rutile NiF2 (No. 136) / DFT (PBEsol) / maximum local spin moment 1.596 Bohr magnetons [experiment: ordered moment = 2 μB (rutile, for Ni)]
Sr2CoWO6 (No. 87) / DFT (r2SCAN) (remark: not the ground state) / maximum local spin moment 2.629 Bohr magnetons [experiment: Sr2CoWO6 (P21/c): ordered moment = 2.35 μB (powder, for Co, 4 K, neutron diffraction)]
KIrF6, film with its surfaces parallel to the (11-20) planes, about 8 Å thick (on the ordered crystal's own axes), with Cl for the outermost F / optPBE-vdW / maximum local spin moment 1.113 Bohr magnetons
H4MnSOCl2 (No. 5) / LDA+U / maximum local spin moment 4.188 Bohr magnetons